Within GGA-PBEsol, zinc diphosphide (ZnP2) (I4_122) (remark: without LO-TO splitting) is found to have a top zone-centre optical mode of 466 1/cm.
Within GGA-PBEsol, BeZn3Te4 (I-42m) (-1% (001) biaxial strain) (remark: without LO-TO splitting) is found to have a top zone-centre optical mode of 453 1/cm.
Within SevenNet-0+D3(BJ) (machine-learned potential), SrMgSb (I4/mmm) (at p = 2 GPa) (remark: without LO-TO splitting) is found to have a top zone-centre optical mode of 192 1/cm.
SnHgS2 (P3m1) (+1.5% axial strain in the [11-20] direction) was studied in GGA-PBEsol (remark: doubtful: it relaxed to a cell whose proportions differ from the given one's by over 8%; without LO-TO splitting), where its top zone-centre optical mode equals 339 1/cm.
Within LDA, Ru2Si (Fm-3m) (remark: without LO-TO splitting) is found to have a top zone-centre optical mode of 411 1/cm.
aluminum antimonate (AlSbO4) (Cmmm) was studied in GGA-PBEsol (remark: without LO-TO splitting), where its top zone-centre optical mode equals 791 1/cm.
Al2AsSb (P-4m2) was studied in LDA (remark: without LO-TO splitting), where its top zone-centre optical mode equals 361 1/cm.
In4GaAs5 (I-4) (lattice fixed to that of In4GaP5) was studied in PET-MAD-S 1.6 (machine-learned potential) (remark: without LO-TO splitting), where its top zone-centre optical mode equals 279 1/cm. Experimentally, unstrained In0.8Ga0.2As (alloy, F-43m) has a highest zone-centre phonon of 250 cm⁻¹ (far-infrared reflectivity).
Ge3Si5 (R3m) was studied in HSE06 (remark: without LO-TO splitting), where its top zone-centre optical mode equals 503 1/cm.
Within GGA-PBEsol, IrCo7 (Fm-3m) (remark: without LO-TO splitting) is found to have a top zone-centre optical mode of 265 1/cm.
Within r²SCAN, Cd3HgS2Se2 (R3m) (remark: without LO-TO splitting) is found to have a top zone-centre optical mode of 280 1/cm.
Within LDA, rock salt indium phosphide ([111] axis strained by -2.25%, remaining dimensions unchanged) (remark: without LO-TO splitting) is found to have a top zone-centre optical mode of 192 1/cm. Experiment gives unstrained InP (zinc blende, F-43m) a highest zone-centre phonon of 305 cm⁻¹ (single crystal, 300 K, Raman scattering).
HfCoNiSi3 (R3m) (+0.5% (0001) biaxial strain) was studied in GGA-PBEsol (remark: without LO-TO splitting), where its top zone-centre optical mode equals 343 1/cm.
Within GFN1-xTB (tight binding), silicon carbide (SiC) (Imm2) (at p = 15 GPa) (remark: without LO-TO splitting) is found to have a top zone-centre optical mode of 899 1/cm. In the lab, SiC (3-layer polytype, F-43m) at ambient pressure shows a highest zone-centre phonon of 795 cm⁻¹ (Raman).
RbScS2 (R-3m) was studied in PET-OMAD-S (machine-learned potential) (remark: without LO-TO splitting), where its top zone-centre optical mode equals 329 1/cm.
WPtAgAl (F-43m) was studied in SevenNet-l3i5 (machine-learned potential) (remark: without LO-TO splitting), where its top zone-centre optical mode equals 227 1/cm.